Computed values

Nb2AlN (R-3m, rhombohedral) / PBEsol / elastic Debye temperature 307.4 K
Rb2K2CdSb2 (R-3m, rhombohedral) / PBEsol (remark: doubtful) / static dielectric constant 8.9
ScZr2MgN (P4/mmm, tetragonal), +2.4% isotropic strain within the (001) plane / PBEsol (remark: without LO-TO splitting) / highest zone-center phonon 551 cm⁻¹
GaAlNP (Pmn21, orthorhombic) / r2SCAN / lowest optical phonon at the zone centre (negative if imaginary) 104.3 cm⁻¹
Cs2LaBiS4 (P2/m, monoclinic) / r2SCAN0 / volume 31.5 Å³ per atom
B1 NaBr, under an applied pressure of 1.5 GPa / r2SCAN / calculated band gap 5.27 eV; vs lab value: NaBr (rock-salt, Fm-3m) at ambient pressure: band gap = 7.5 eV (approximate)
Rb4H4TeSSe2 (Cm, monoclinic) / PET-OMat-S+D3(BJ) (machine-learned potential) / bulk modulus 12 GPa
Ba4Se3Te (I4/mmm), +0.5% uniaxial strain along [110] / r2SCAN / volume 38.7 Å³ per atom
Mo2O3 (R-3c, rhombohedral), +0.5% strain applied along the [11-20] axis / PBEsol (remark: without LO-TO splitting) / highest zone-center phonon 723 cm⁻¹
Cu2ZnSnS4 (I-4, tetragonal), -3% strain applied along the [001] axis / PBEsol+D3(BJ) / volume 18.8 Å³ per atom; vs lab value: unstrained Cu2ZnSnS4 (I-4): volume = 20.02 Å³/atom (293 K, diffraction)
La2YF3Br6 (C2/m) / optPBE-vdW / formation energy -2.95 eV per atom
Hg2SeTe (P3m1, trigonal), using the Cd2SeTe cell parameters / HISS+SOC (remark: doubtful: the k-mesh, or the interpolation on it, may be too coarse) / calculated smallest direct gap 0.334 eV
Pd5Al (C2/m, monoclinic) / HSE06 / volume 14.6 Å³ per atom
HfZrZnIn (P4mm, tetragonal) / HSE03 / volume 20.0 Å³ per atom
MgZrZn (P4/nmm, tetragonal) / PBEsol / density of states within about 0.4 eV of the Fermi level 0.560 states/eV per atom
Sr3CaN2F2 (R-3m, rhombohedral) / PET-MAD-S 1.6 (machine-learned potential) / bulk modulus 60 GPa
Rb3NaAuICl2 (Pm, monoclinic) / MACE-MPA-0+D3(BJ) (machine-learned potential) (remark: without LO-TO splitting) / highest zone-center phonon 149 cm⁻¹
NaSrAt3 (P63/mmc), at 3 GPa / r2SCAN+D3(BJ)-ATM / lowest optical phonon at the zone centre (negative if imaginary) -71.41 cm⁻¹ / mean electronic relative permittivity 4.048 / long-wavelength refractive index (mean over directions) 2.012 / birefringence (extraordinary less ordinary index) -0.088
VCo3Al2 (P4/mmm, tetragonal) / PBEsol / magnetic moment 0.35 μB per atom
Ag2CdSiS2Se2 (Fmm2) / r2SCANh / calculated smallest direct gap 1.705 eV
Zn9Al2Ga (P-1) / PET-OMat-S (machine-learned potential) / shear modulus (Hill average) 17.42 GPa / Young's modulus (Hill average) 47.75 GPa / highest zone-centre vibration of the computed cell 275.0 cm⁻¹ / energy of mixing from Zn3Al and Zn3Ga in the C2/m structure 0.446 meV/atom / Poisson's ratio (Hill average) 0.370 / longitudinal speed of sound in a polycrystal 3.688 km/s
cubic perovskite BaMoO3, uniaxial strain ∥ [111]: -3%, transverse dimensions constant / HSE06 (remark: without LO-TO splitting) / highest zone-center phonon 596 cm⁻¹
Cd2HgZn3S6 (P3m1, trigonal), under biaxial strain of +2% in the (10-10) plane, other dimensions fixed / PBEsol / energy relative to the unstrained cell 8.237 meV/atom / mean in-plane stress, positive in tension 2.884 GPa
B4AsP3 (P-43m, cubic) / r2SCAN / volume 12.1 Å³ per atom